Within SevenNet-l3i5+D3(BJ) (machine-learned potential), Bi2Sb4SeTe8 [Cm, #8] is found to have a shear modulus (Hill average) of 16.26 GPa, a Young's modulus (Hill average) of 42.66 GPa, a Poisson's ratio (Hill average) of 0.312, a longitudinal speed of sound in a polycrystal of 2.908 km/s, a transverse speed of sound in a polycrystal of 1.521 km/s and an elastic Debye temperature of 160.3 K.

dicobalt phosphide [Fm-3m, #225] (+0.75% biaxial strain parallel to (001)) was studied in PET-OMat-S (machine-learned potential), where its energy relative to the unstrained cell equals 1.957 meV/atom and its mean in-plane stress, positive in tension equals 3.652 GPa.

Within vdW-DF-cx, NiPt3Ge2Si2 [Pm, #6] is found to have a volume of 15.2 Å³/atom.

Within HSE06@PBE, BN [P-6m2] (at 0.5 GPa) is found to have a calculated band gap of 5.62 eV. Experimentally, BN (P-6m2) at ambient pressure has an optical gap of 6.04 eV (deep-UV cryogenic micro-photoluminescence of the exciton).

HfPtS2Se2 [P2/m, #10] was studied in rev-vdW-DF2 (remark: doubtful: it includes the strain energy of another functional's geometry), where its energy of formation equals -0.91 eV/atom.

Within DFT-PBEsol, Pb2SeTe [R-3m, #166] (+1% biaxial strain parallel to (0001)) is found to have a lowest optical phonon at the zone centre (negative if imaginary) of 39.47 cm⁻¹.

Within PBE+U, Eu2Cu5Si8 [P-3m1, #164] is found to have a largest spin moment on one atom of 6.710 μB.

A sheet of GeBiSbS4 was studied in WC (remark: doubtful: the gap is so narrow that the bands may be crossed or inverted), where its calculated smallest direct gap equals 0.410 eV.

FeHg13 [C2/m, #12] was studied in DFT-r2SCAN, where its density of states within about 0.4 eV of the Fermi level equals 0.304 states/eV per atom, its spin polarisation near the Fermi level equals -20.13 % and its largest spin moment on one atom equals 3.003 μB.

Within DFT-PBE, CdZnS2 [R3m, #160] is found to have a density of 4.356 g/cm³, a mean distance to the nearest neighbour of 2.409 Å, a lattice constant a of 4.010 Å, a lattice constant c of 19.86 Å and a mean distance from the Zn site to its 4 nearest neighbours of 2.404 Å.

VSeTe [P3m1] (on the lattice of MoSeTe) was studied in PBE+D3(BJ), where its mean distance to the nearest neighbour equals 2.567 Å and its mean distance from the V site to its 6 nearest neighbours equals 2.586 Å.

barium calcium tungstate [I4/m, #87] was studied in RPBE, where its mean electron mass equals 0.87 m_e.